Simulation summary

Be2Si2C3 in I-4m2 / r2SCAN meta-GGA / energy of formation -0.11 eV per atom
antiferrodistortive strontium titanate / r2SCAN+rVV10 / energy of formation -3.53 eV per atom [experimental value: SrTiO3 (Pm-3m): formation enthalpy = -1671 kJ/mol (298 K, Kubaschewski's thermochemical tables)]